Computed values

* Hg4Sn2SiGeAs8 [Amm2]: PBEsol heat of formation 0.05 eV/atom
* WV2IrO8 [Imm2], (100) surface, 9.8 Å film: EV93 net magnetization 0.14 Bohr magnetons per atom
* barium nickel trioxide (BaNiO3) [P63mc], substitutional vanadium impurity at the Ni site, 1 of 6 replaced: r²SCAN total spin magnetic moment of the cell 1 Bohr magnetons, maximum spin magnetic moment on a single atom 0.793 Bohr magnetons
* Cd2SnSe4 [I-42m]: HSE06 calculated largest eigenvalue gap in the neighborhood of the Fermi level 2.028 eV, calculated energy separation between the highest filled and lowest empty states 2.028 eV
* PtNb2Se6 [C2/m], neutral Se vacancy (site 1 of 3), 27-atom cell, from the pure elements: HSE06+D3(BJ) (remark: doubtful: it includes the strain energy of another functional's geometry) energy of formation 3.47 eV
* TaMn2Si [Fm-3m]: PBEsol bulk modulus K 260 GPa
* KH3Cu2P2O8F2 [C2/m]: DD-RSH-CAM (remark: doubtful) calculated largest eigenvalue gap in the neighborhood of the Fermi level 8.199 eV
* Na2TiO3, (001) film, approximately 8 Å thick, with Ag on the outermost Na sites: HSE06 calculated band gap 3.91 eV
* InAl4As3Sb2 [Cm], (010) surface, 4.2 Å film: HSE06 mean NN distance 2.467 Å, distance between the top and bottom atomic planes of the slab 3.277 Å, smallest interatomic separation 2.390 Å
* CrIr(110) surface [P4/mmm], film thickness 13.1 Å: PBEsol (remark: doubtful) degree of spin polarisation around EF 9.34 %, maximum spin magnetic moment on a single atom 2.064 Bohr magnetons
* Zr3Ti3SiAs2 [P-62m], (10-10) surface, 17.9 Å film: r²SCAN work function Φ 3.64 eV
* La3NbO7 [Cmcm], substitutional Ca impurity at the La site (CaLa) (4-fold site), doped with 16.7% calcium: HSE06 (remark: doubtful: the run may have ended in a false, metastable or unconverged electronic or spin state) calculated largest eigenvalue gap in the neighborhood of the Fermi level 3.945 eV, calculated energy separation between the highest filled and lowest empty states 0.000 eV, maximum spin magnetic moment on a single atom 0.140 Bohr magnetons [observed: undoped La3NbO7 (phase not stated): band gap = 3.9 eV (powder)]
* rock-salt lanthanum mononitride: MACE-MPA-0 (machine-learned potential) cell volume per atom 18.6 A^3/atom [observed: volume = 18.50 Å³/atom (diffraction)]
* W2Rh3Zn [P4/mmm], neutral antisite W on the Zn sublattice (WZn), relative to the pure elements, supercell of 24 atoms: SOGGA (remark: doubtful: it includes the strain energy of another functional's geometry) energy of formation 1.15 eV
* MgScIrPt [P4mm], substitutional Cd impurity at the Mg site (CdMg), 1 of 8 replaced: TM DOS within ~0.4 eV of EF 0.267 states/eV per atom
* CuAgZnBr4 [P222]: r²SCAN aggregate compressional wave velocity VP 2.531 km/s, polycrystalline shear wave velocity 1.151 km/s, Debye temperature from elastic constants 127.0 K
* NbCoCuIn(110) surface [F-43m], film thickness 10.8 Å: r²SCAN surface formation energy 1.84 J/m^2
* HfAg4Zn5 [P4/mmm]: PET-MAD-S 1.6 (machine-learned potential) (remark: without LO-TO splitting) ω_max(Γ) 181 cm⁻¹
* Cr2Pd2C, (10-11) film, slab thickness of about 7 Å, indexed in the ordered cell, Cr atoms nearest the surface replaced with Fe: r²SCAN (remark: doubtful) work function Φ 4.62 eV
* WMo11 [Immm], neutral Mo vacancy (VMo) (site 5 of 5), 24-atom host supercell, W-rich regime: optB88-vdW (remark: doubtful: it includes the strain energy of another functional's geometry) energy of formation 2.82 eV
* c-trihafnium tetranitride, substitutional Y impurity at the Hf site (YHf), 1 of 12 replaced: r²SCAN (remark: doubtful) ΔE_sub 1.69 eV
* Sc2SbTe [P4/mmm]: BEEF-vdW DOS within ~0.2 eV of EF 0.541 states/eV per atom, average band velocity magnitude at EF 4.951 10⁵ m/s
* CaPd4In2, (100) film, thickness ≈ 12 Å, indices referred to the ordered cell: HSEsol calculated band gap 0.00 eV
* Pt3Si [Pnma]: HSE03 DOS within ~0.4 eV of EF 0.233 states/eV per atom